GW (G0W0@PBEsol) run on Sb2Te2ClI [P3m1] finished: calculated Eg^dir = 0.996 eV
GGA-PBEsol run on orthorhombic CuKS₃Th [Cmcm, No. 63] finished: V/N = 24.3 Å^3/atom
PBE+D3(BJ) run on trigonal Se₂Te₂VW [P3m1, No. 156], using the NbWSe₂Te₂ cell parameters finished: electronic density of states near the Fermi level (within about 0.2 eV) = 0.257 states/eV per atom, spin polarization around the Fermi energy = -42.80 %, maximum site-projected spin moment = 0.803 μ_B
GGA-PBE run on rhombohedral Al₂BiO₆Sc [R3, No. 146], ε_biax = +3% in the (0001) plane finished: unit-cell parameter a = 5.431 Å, c-axis lattice parameter = 13.15 Å, mass density = 5.991 g/cm³, mean NN distance = 2.004 Å, shortest O nearest-neighbour distance = 1.920 Å, longest O–neighbour distance in the first coordination sphere = 2.386 Å
GGA-PBE run on YAl4N5 [R-3m] (remark: doubtful: it includes the strain energy of another functional's geometry) finished: E_form = -1.15 eV per atom
r²SCAN run on MoCrO6 [Amm2], +1.2% biaxial strain in the (001) plane finished: mh* (harmonic average over directions) = 1.502 mₑ
GGA-PBE run on orthorhombic Hf₃PbSe₈ [Cmmm, No. 65] (remark: doubtful: it includes the strain energy of another functional's geometry) finished: E_form = -0.87 eV per atom
GGA-PBE run on diamond cubic Si [Fd-3m, No. 227] finished: G_VRH = 62.11 GPa, Young's modulus (Voigt–Reuss–Hill average) = 151.1 GPa, elastic constant C11 = 152.5 GPa, elastic constant C12 = 56.69 GPa, elastic constant C44 = 73.89 GPa; vs experiment: shear modulus 68.1 GPa (isotropic-solid value), Young's modulus 165 GPa, C11 166 GPa (diamond, ultrasonic wave propagation), C12 64.4 GPa (diamond, single crystal, 298 K), C44 79.6 GPa (single crystal, 298 K, adiabatic)